chalcopyrite CuGaS$_2$, +0.75% uniaxial strain parallel to [100]
functional: hybrid DFT (HSE06)
calculated minimum direct band gap: 2.188 eV
harmonic mean of the directional hole effective masses: 0.506 mₑ
E(ε) − E(0): 0.168 meV/atom
uniaxial stress (tension positive): 0.477 GPa
expt.: unstrained CuGaS2 (chalcopyrite, I-42d): band gap = 2.43 eV (direct); unstrained CuGaS2 (I-42d): hole mass = 0.69 m_e (single crystal, Hall-effect analysis)

MnCo in Pm-3m, +3% uniaxial strain parallel to [001]
functional: DFT (r2SCAN)
V/N: 11.7 Å³/atom